First-principles data

r2SCAN+D3(BJ)-ATM run on CdZn4S3Se2 (R3m), lattice parameters set to MgZn4S3Se2 values finished: average high-frequency dielectric constant = 5.813, isotropically averaged refractive index n(λ → ∞) = 2.411
HSE run on FeN2 (Pnnm) finished: calculated Eg = 0.00 eV
r²SCAN run on MnSiO3 (R-3), +1.6% biaxial strain in the (0001) plane, other dimensions held finished: highest spin moment of any atom = 4.290 μ_B, ΔE vs. the undeformed cell = 8.170 meV/atom, average in-plane stress (tensile positive) = 8.391 GPa
r²SCAN run on Hf3Rh2Pt (P4/mmm) (remark: doubtful) finished: c = 9.898 Å
r²SCAN run on NiAgIn4 (P4/mmm) finished: formation enthalpy = -0.12 eV/atom
HISS run on Sn4GeTe5 (I4) finished: volume = 31.4 Å³ per atom
GGA-PBEsol run on β-TaNO (P21/c), +2% biaxial strain in the (001) plane, other dimensions held finished: total (electronic + ionic) dielectric constant = 29.1
EAM (force field) run on PtAg3 (Pm-3m), biaxially strained by +1% in the (111) plane finished: wavenumber of the lowest-lying optical phonon at the Brillouin zone centre (negative if imaginary) = 96.73 cm^-1
GGA-PBEsol run on CsBe4P3 (P4/mmm), +2% axial strain along [100] at fixed cross-section finished: wavenumber of the lowest-lying optical phonon at the Brillouin zone centre (negative if imaginary) = 69.70 cm^-1
r2SCAN+SOC run on GeSi8C (R3m), biaxially strained by +1.5% in the (10-10) plane finished: electronic density of states near the Fermi level (within about 0.2 eV) = 0.040 states/eV per atom, ΔE vs. the undeformed cell = 5.630 meV/atom, average in-plane stress (tensile positive) = 3.238 GPa
r²SCAN run on Sc3As2Se (Immm) finished: electronic density of states near the Fermi level (within about 0.2 eV) = 0.311 states/eV per atom
PET-OMat-S+D3(BJ) (machine-learned potential) run on CuZnScSe3 (Cm) (remark: without LO-TO splitting) finished: highest phonon wavenumber at q = 0 (without LO–TO splitting) = 294 cm^-1
HSE run on In2Te5 (I4/m) finished: calculated Eg = 1.68 eV
r²SCAN run on Sr2CN2F2 (P-3m1) (remark: without LO-TO splitting) finished: highest phonon wavenumber at q = 0 (without LO–TO splitting) = 2120 cm^-1
HSE run on CaIrCu (Imma) finished: calculated Eg = 0.00 eV
GGA-PBEsol run on TiPtCoAl (F-43m) (remark: not the ground state) finished: electronic density of states near the Fermi level (within about 0.2 eV) = 0.784 states/eV per atom, avg. Fermi velocity vF = 2.207 10⁵ m/s, spin polarization near the Fermi level = -11.79 %, C11 = 188.0 GPa, C12 = 195.4 GPa, C44 = 107.1 GPa
vdW-DF2 run on Cu2SnBr6 (R-3), at a pressure of 2 GPa finished: wavenumber of the lowest-lying optical phonon at the Brillouin zone centre (negative if imaginary) = 49.15 cm^-1
r2SCAN+D3(BJ) run on MgZn2Cl6 (C2/m) finished: volume = 21.4 Å³ per atom
HSE run on SrZnO2 (P3_121) finished: ρ_calc = 5.036 g/cm3, mean NN distance = 2.058 Å, length of lattice vector a = 5.686 Å, c = 6.537 Å, average distance from the Sr site to its 4 nearest neighbors = 2.478 Å
GGA-PBEsol run on Cd3Hg2S5 (R3m), -3% uniaxial strain along [0001] (remark: without LO-TO splitting) finished: highest phonon wavenumber at q = 0 (without LO–TO splitting) = 296 cm^-1
B3PW91 run on K2BaO2 (P-3m1) finished: calculated minimum direct band gap = 4.110 eV
r²SCAN run on LaPtAs (P-6m2) finished: length of lattice vector a = 4.365 Å, c = 4.105 Å, ρ_calc = 10.02 g/cm3, mean NN distance = 2.764 Å
PET-MAD-S 1.6 (machine-learned potential) run on NaInZrF6 (P312) finished: volume = 18.6 Å³ per atom
HSE run on Zn3Si (Cmmm), on the lattice of Cu3Si finished: electronic density of states near the Fermi level (within about 0.2 eV) = 0.222 states/eV per atom
mBEEF run on HfTi4MoN6 (P4/mmm) finished: electronic density of states near the Fermi level (within about 0.4 eV) = 0.473 states/eV per atom
GGA-PBEsol run on Sr2TlIO6 (R3) (remark: doubtful: two programs disagree under PBEsol) finished: orientationally averaged effective hole mass (harmonic average) = 2.826 m₀
HSEsol run on ordered Ge0.4Si0.6 (R3m) finished: calculated Eg = 0.98 eV
GGA-PBEsol run on FeB-type ZrSi finished: electronic density of states near the Fermi level (within about 0.2 eV) = 0.257 states/eV per atom, VRH shear modulus G = 99.64 GPa, Young's modulus (Voigt–Reuss–Hill average) = 245.3 GPa, energy difference ΔE with respect to the Cmcm phase = 0.37 meV/atom, νH = 0.231, longitudinal sound speed in the polycrystalline material = 7.055 km s⁻¹
r2SCAN+D3(BJ) run on Na2LiWO3F3 (R3) finished: electron effective mass = 3.28 m₀
r²SCAN run on CsPbBr3 (I4/mcm) finished: volume = 40.7 Å³ per atom [experiment: CsPbBr3 (Pnma): volume = 39.66 Å³/atom (293 K, diffraction)]
GGA-PBEsol run on RbPbH2 (C2) finished: volume = 28.8 Å³ per atom
r²SCAN run on CaTiCu2 (P4/mmm) finished: c-axis Drude plasma frequency = 2.347 eV, product of resistivity and electron mean free path, averaged over directions = 14.03 10⁻¹⁶ Ω m², bulk resistivity × MFP, basal plane = 11.07 10⁻¹⁶ Ω m², ρλ product along [001] = 30.15 10⁻¹⁶ Ω m²